formula  symmetry  system  method  remark  result  measured
CsKScBiSe4  P2/m  -  DFT-r2SCAN  -  average electron effective mass 0.41 m_0  -
InAlSe3  Cc  -  MGGAC  -  theoretical E<sub>g</sub> 2.29 eV  -
Ta<sub>2</sub>NbIr  Fm-3m  -  DFT (LDA)  -  electronic density of states near the Fermi level (within about 0.2 eV) 0.448 states/eV per atom; mean Fermi speed 3.696 10⁵ m/s  -
NaCd<sub>2</sub>InSe<sub>3</sub>S  Cm  at the lattice parameters of NaCd<sub>2</sub>GaSe<sub>3</sub>S  DFT-PBEsol  doubtful  static k value 9.4  -
W<sub>2</sub>MoPd  P4/mmm  -  DFT-HSE06  -  frequency of the lowest Γ-point optical mode (negative values denote imaginary frequencies) 119.9 cm-1  -
TaW<sub>2</sub>Mo  Immm  pressure: 16 GPa  PBEsol+DMFT  -  largest persistent d-electron local moment in the paramagnet 0.000 Bohr magnetons; largest instantaneous d-electron local moment 1.702 Bohr magnetons; m*/m<sub>band</sub> 1.018  -
ordered Zn<sub>0.8</sub>Hg<sub>0.2</sub>Te  R3m  -  MACE-MPA-0 (machine-learned potential)  -  E<sub>form</sub> -0.42 eV atom⁻¹  -
Rh₂RuCuTi₈  I4/mmm  -  PET-MAD-S 1.6 (machine-learned potential)  -  bulk modulus B 137 GPa  -
MgAl<sub>2</sub>SeS<sub>3</sub>  Cm  -  DFT-PBEsol  -  atomic volume 22.3 Å³/atom  -
VAl<sub>2</sub>  Cmmm  -  r2SCAN-L  -  atomic volume 14.3 Å³/atom  -
Ga5As4P  Imm2  -  DFT-r2SCAN  -  E<sub>form</sub> -0.47 eV atom⁻¹  -
SrPdGe<sub>3</sub>  Fmm2  -  DFT-HSE06  -  electronic density of states near the Fermi level (within about 0.4 eV) 0.288 states/eV per atom  -
SrAl  Cmcm  -  DFT (LDA)  -  E<sub>form</sub> -0.17 eV atom⁻¹  -
ordered Mg<sub>0.2</sub>Cd<sub>0.8</sub>Se  I-4  at the lattice parameters of MgCd<sub>4</sub>S<sub>5</sub>  PBEsol+D3(BJ)  -  theoretical smallest valence-to-conduction band gap at the same k-point 1.165 eV  -
RhNi2AgAl4  P4/mmm  -  DFT-PBEsol  -  C33 172.9 GPa; C44 92.86 GPa; ν (Hill average) 0.364; longitudinal sound velocity v<sub>l</sub> (polycrystalline) 5.725 km s⁻¹; transverse wave speed c<sub>T</sub> in a polycrystalline solid 2.644 km s⁻¹; Debye temperature from elastic constants 375.6 K  -
NiCu2  P-3m1  -  DFT-PBEsol  -  atomic volume 10.9 Å³/atom  -
CuF3  C2/m  -2.4% biaxial strain in the (001) plane  HSE06+D3(BJ)  -  theoretical E<sub>g</sub> 3.82 eV  -
zinc-blende SiGe  F-43m  -0.5% uniaxial strain along [110]  DFT-PBEsol  -  atomic volume 21.2 Å³/atom  -
Hg<sub>2</sub>SnGeP<sub>4</sub>  I-4  -  DFT-r2SCAN  -  atomic volume 23.9 Å³/atom  -
In<sub>3</sub>Ga<sub>2</sub>As<sub>2</sub>Sb<sub>3</sub>  R3m  -  HISS  -  theoretical E<sub>g</sub> 0.24 eV  -
BePb<sub>2</sub>SnTe<sub>4</sub>  P2/m  -  DFT-PBEsol  -  Debye temperature from elastic constants 192.2 K  -
ZnCdP4  Pc  +4.5% shear strain between [010] and [001]  DFT-r2SCAN  -  static k value 10.4  -
ordered Hf<sub>0.25</sub>Zr<sub>0.75</sub>N  Pmmm  -  DFT-r2SCAN  -  E<sub>form</sub> -1.99 eV atom⁻¹  -
AgInTe2  I-42d  -2.4% biaxial strain in the (100) plane  GW (G0W0 from HSE06)  -  theoretical E<sub>g</sub> 1.10 eV  unstrained AgInTe2 (I-42d): band gap = 0.95 eV (300 K, thermal gap)
Ba<sub>3</sub>IrO<sub>6</sub>  C2/m  -  DFT-r2SCAN  not the ground state  net magnetization 0.30 μB/atom  -
chalcopyrite AgAlS<sub>2</sub>  -  ε<sub>biax</sub> = +2.4% in the (001) plane, all other strains zero  DFT-PBEsol  without LO-TO splitting  highest-frequency Γ mode without LO–TO splitting 405 cm-1  -
rocksaline MgMoN<sub>2</sub>  -  -  DFT-PBEsol  -  unit-cell edge length a 2.897 Å; unit-cell parameter c 10.51 Å; crystal density 6.449 g/cm3; mean distance to the closest neighbouring atom 2.116 Å; shortest bond length from N to its first coordination sphere 2.106 Å; longest N–neighbour distance in the first coordination sphere 2.147 Å  a = 2.924 Å (powder XRD)
black P  Cmce  under +3% shear between [100] and [001]  optPBE-vdW  without LO-TO splitting  highest-frequency Γ mode without LO–TO splitting 452 cm-1  unstrained P (orthorhombic A17 black phosphorus, Cmce): highest zone-centre phonon = 467 cm⁻¹ (Raman)
Ti<sub>3</sub>Ru<sub>3</sub>BP<sub>2</sub>  P-62m  -  PET-OMat-S (machine-learned potential)  -  bulk modulus B 205 GPa  -
ordered CdSe<sub>0.75</sub>Te<sub>0.25</sub>  R-3m  -  DFT-HSE06  -  theoretical E<sub>g</sub> 0.00 eV  -
wurtzite CdSe  P6<sub>3</sub>mc  under biaxial strain of -1% in the (0001) plane  optB86b-vdW  -  ΔE vs. the undeformed cell 1.587 meV atom⁻¹; average in-plane stress (tensile positive) -0.767 GPa  -
SnPbSi<sub>2</sub>Se<sub>6</sub>  P312  -  rVV10  -  bulk modulus B 25 GPa  -